First-principles data

## SOI2 in P21/m, on the lattice of SOBr2
rev-vdW-DF2 results
remark: doubtful
electron effective mass m*: 0.94 m0

## tetragonal CrMoPt6 in P4/mmm, no. 123
r2SCAN results
formation energy: -0.31 eV per atom

## HgZn7S6Se2 in P3m1
PBEsol results
onset of the high-absorption region (α ≥ 10/μm): 2.858 eV
reflectance at 589 nm: 23.68 %
RI at 589 nm: 2.877
k (589 nm): 0.215
RI at 193 nm: 2.138
k (193 nm): 2.107

## cubic Pd2Si in Fm-3m, no. 225
r2SCAN results
volume: 15.4 Å³/atom
expt.: Pd2Si (P-62m): volume 13.94 Å³/atom (diffraction)

## orthorhombic AgPd in Pmmn, no. 59
r2SCAN results
volume: 16.0 Å³/atom

## monoclinic ordered AgAl0.25Ga0.75Se2 in C2, no. 5, using the Ag4AlGa3S8 cell parameters
PBEsol results
remark: doubtful: the cells may differ in a second way, such as a distortion that only some of them made, so their differences needn't come from the stated change
electron effective mass m*: 0.13 m0

## triclinic FInO3Se in P-1, no. 2
SevenNet-0 (machine-learned potential) results
formation energy: -1.43 eV per atom

## CaLaRu4Ge4 in P4/mmm, on the lattice of CaLaCo4Ge4
PBEsol results
mean nearest-neighbour distance: 2.515 angstrom
average distance from the Ru site to its 4 nearest neighbors: 2.378 angstrom

## rhombohedral Fe2Ni2Pt3 in R3m, no. 160
MACE-MPA-0 (machine-learned potential) results
wavenumber of the lowest-lying optical phonon at the Brillouin zone centre (negative if imaginary): 37.10 1/cm

## orthorhombic CuLa2N3 in Immm, no. 71
r2SCAN results
remark: doubtful
spin polarisation of the electronic states near the Fermi level: -50.63 %

## Ba2Ti2SnO8 in C2/m
AM05 results
calculated band gap: 2.69 eV

## cubic LuNaRhSb in P-43m, no. 215
mBEEF results
remark: doubtful: it includes the strain energy of another functional's geometry
formation energy: -0.50 eV per atom

## Ge2SnSiO8 in Pmmm
r2SCAN results
longest O bond length in the first coordination shell: 2.010 angstrom

## Y2MnIr4As3 in P-4m2
PBEsol results
remark: not the ground state
formation energy: -0.68 eV per atom

## monoclinic Cu2GeHgSe2Te2 in C2, no. 5
r2SCAN results
relative energy vs. Fmm2 ordering: 0.542 meV atom⁻¹

## trigonal Ti4W5 in P-3m1, no. 164, biaxial ε_∥ = +2%, (10-10) plane
HSE06 results
calculated band gap: 0.00 eV

## orthorhombic ordered Cs0.25Rb0.25Li0.5Br in Imm2, no. 44
r2SCAN results
remark: doubtful
reciprocal of the direction-averaged inverse hole effective mass: 1.320 m0

## LuNi4Ga2Al in R-3m
r2SCAN results
unit cell dimension a: 4.036 angstrom
cell parameter along the c axis: 23.32 angstrom
crystal density: 8.722 g/cm^3
mean nearest-neighbour distance: 2.425 angstrom
minimum first-shell distance around Ga: 2.380 angstrom
longest Ga bond length in the first coordination shell: 3.124 angstrom

## NiPbH6 in R-3m
TPSSh results
calculated band gap: 3.12 eV

## NiAg6Al in P4/mmm
HSE06 results
calculated band gap: 0.00 eV

## face-centered cubic Ar
HSE06+D3 results
remark: doubtful: two programs disagree under rVV10
volume: 43.3 Å³/atom

## NiAs-type BeSe, under 2 GPa pressure
HSE06 results
calculated lowest direct bandgap: 3.330 eV
reciprocal of the direction-averaged inverse hole effective mass: 0.375 m0
expt.: BeSe (zincblende, F-43m) at ambient pressure: smallest direct gap 5.5 eV (direct gap at zone centre)

## monoclinic HfS3Se3SnZr in Cm, no. 8
PET-OMAD-S+D3(BJ) (machine-learned potential) results
VRH shear modulus G: 27.37 GPa
Hill Young's modulus E_H: 68.25 GPa
Poisson's ratio (Voigt–Reuss–Hill average): 0.247

## rhombohedral AlAsCdTe in R3m, no. 160, using the CdAlSbTe cell parameters
r2SCAN results
second-order elastic constant C33: 78.92 GPa
second-order elastic constant C44: 21.25 GPa
Poisson's ratio (Voigt–Reuss–Hill average): 0.191
longitudinal sound velocity v_l (polycrystalline): 3.662 km/s
transverse wave speed c_T in a polycrystalline solid: 2.265 km/s
Debye temperature derived from elastic moduli: 234.1 K

## rhombohedral CoCu6 in R-3, no. 148
PBEsol results
formation energy: 0.09 eV per atom

## In4N2PAs in Pmm2
HSE06 results
calculated band gap: 0.00 eV

## hexagonal AlNTi2 in P6_3/mmc, no. 194
PET-OMat-S (machine-learned potential) results
volume: 13.3 Å³/atom

## D03 Ni3Sn
OFR2 results
formation energy: -0.12 eV per atom
expt.: Ni3Sn (P63/mmc): formation enthalpy -97.3 kJ/mol (298 K)

## orthorhombic MoPt3 in Pmmm, no. 47
r2SCAN results
bulk modulus: 286 GPa

## high-pressure clinoenstatite (MgSiO3) in C2/c
WC results
electron effective mass m*: 0.41 m0

## hexagonal Pd2Te in P6_3/mmc, no. 194
N12-SX results
mean density of states in a window of roughly ±0.2 eV centred on E_F: 0.473 states/eV per atom

## tetragonal CaCo3NbTa in I4/mmm, no. 139
PBEsol+DMFT results
calculated band gap: 0.00 eV